{"compound": "Ga2Al2NP3", "space_group": "P3m1", "system": "+3% uniaxial strain along [0001], other dimensions held", "method": "B3PW91", "calculated smallest direct gap [eV]": 1.123}
{"compound": "zeta′-Au₅Sn", "system": "biaxially strained by -3% in the (0001) plane", "experimental value": "unstrained Au5Sn (R32): volume = 17.88 Å³/atom (diffraction)", "method": "DFT-r2SCAN", "volume [Å³/atom]": 18}